NbNi2Al8 (Immm, no. 71) by PBEsol → volume 14.7 Å³ per atom
α-MoGe2 by SOGGA (remark: doubtful: it includes the strain energy of another functional's geometry) → formation energy -0.30 eV per atom
Mn2Cu2N (P4/mmm, no. 123) by LDA → formation energy 0.19 eV per atom
Be2HgSSe2 (Cmc21) by HSE06 → density 5.851 g/cm³, mean distance to the nearest neighbour 2.220 Å, lattice constant a 11.25 Å, lattice constant b 6.600 Å, lattice constant c 6.248 Å, mean distance from the Be site to its 4 nearest neighbours 2.210 Å
FeCo3Ni3 (P63/m) by PBEsol → lattice constant a 6.513 Å, lattice constant c 3.985 Å, density 9.273 g/cm³, mean distance to the nearest neighbour 2.436 Å, shortest distance from Co to its first shell of neighbours 2.421 Å, longest distance from Co to its first shell of neighbours 2.485 Å
Y5Ga3N8 (C222, no. 21), on the lattice of Sc5Ga3N8 by LDA → calculated smallest direct gap 0.553 eV
CdCoF5 (Immm, no. 71), +3.6% shear strain between [010] and [001] by HSE06 (remark: doubtful: two programs disagree under PBEsol) → net magnetic moment 0.57 μB per atom
Ge4SSe3 (Pm, no. 6), -1% uniaxial strain along [010] by GW (G0W0 from PBE) → calculated smallest direct gap 1.230 eV
Ba2CdSeO6 (Fm-3m, no. 225) by BEEF-vdW → shear modulus (Hill average) 56.92 GPa, Young's modulus (Hill average) 145.1 GPa, elastic constant C11 180.7 GPa, elastic constant C12 70.39 GPa, elastic constant C44 58.12 GPa, Poisson's ratio (Hill average) 0.274
RhNi3Cu4 (I4/mmm, no. 139), at 15 GPa by r²SCAN → change in volume -6.340 %
Sn2Si4GeC (Pm, no. 6), at 4.5 GPa by AM05 → calculated band gap 0.00 eV
Mg5Co6Al (Immm, no. 71) by PBEsol+SOC → density of states within about 0.4 eV of the Fermi level 0.973 states/eV per atom, largest orbital moment on one atom, in size 0.075 μB
BaMo2O4 (I41/amd) by BLYP → largest spin moment on one atom 1.981 μB
Sc4FeIr (P4/mmm) by BEEF-vdW → reflectance at 589 nm 45.69 %, refractive index at 589 nm 2.863, extinction coefficient at 589 nm 2.482, refractive index at 193 nm 0.815, extinction coefficient at 193 nm 1.948
Mg4Sn3 (Immm) by TM → density of states within about 0.2 eV of the Fermi level 0.409 states/eV per atom
La2Zn5Ga3 (P-4m2, no. 115) by HSE06 → bulk modulus 72 GPa
Zr5N4 (I4/m, no. 87) by r²SCAN → density of states within about 0.2 eV of the Fermi level 0.459 states/eV per atom
Nb2S3Te, two-dimensional crystal, -1.6% uniaxial strain along a shortest lattice vector by r2SCAN+rVV10 → calculated band gap 0.00 eV
Na5CuO2Te (P4/mmm, no. 123), +1.2% shear strain between [100] and [001] by DD-r2SCANH → calculated band gap 3.65 eV
La6BiSe8 (Fm-3m, no. 225) by PBEsol → formation energy -1.72 eV per atom
LaSc3Co4Ge2Si2 (I4mm) by PBEsol → volume 16.2 Å³ per atom
GaAlBAs3 (Cm, no. 8) by MS0 → formation energy -0.26 eV per atom
MgZr4N5 (I4/m, no. 87) by HSE06 → calculated band gap 0.00 eV
La4CoPdN4 (Cmmm, no. 65) by SevenNet-0 (machine-learned potential) → lowest optical phonon at the zone centre (negative if imaginary) 44.75 cm⁻¹
Pt5Sn2 (P4/mmm, no. 123) by SCAN → density of states within about 0.2 eV of the Fermi level 0.197 states/eV per atom
AuCd2SnBi (P3m1) by PBEsol → formation energy 0.02 eV per atom
Sr2Zn3Ga4Si (P-4m2, no. 115) by WC (remark: doubtful: it includes the strain energy of another functional's geometry) → formation energy -0.41 eV per atom
MnCo3Ga2 (P-3m1, no. 164) by MACE-MPA-0 (machine-learned potential) → bulk modulus 173 GPa
CoNi (P4/nmm) by r²SCAN → density of states within about 0.2 eV of the Fermi level 0.873 states/eV per atom, mean Fermi velocity 3.477 10⁵ m/s, spin polarisation near the Fermi level -66.86 %, largest spin moment on one atom 1.941 μB, orbital moment of the most magnetic element 0.079 μB [experiment: CoNi (alloy, Fm-3m): ordered moment 1.8 μB (for Co, neutron diffuse scattering)]
CrFeIr2 (P2/m, no. 10) by PBEsol → formation energy -0.17 eV per atom
C40H60N2O6 (P-1, no. 2) by rVV10 → volume 7.9 Å³ per atom [experiment: volume 8.25 Å³/atom (120 K, diffraction)]
PbSrPBr (R3m, no. 160), +1.5% uniaxial strain along [1-100] by HSE06 → calculated band gap 1.93 eV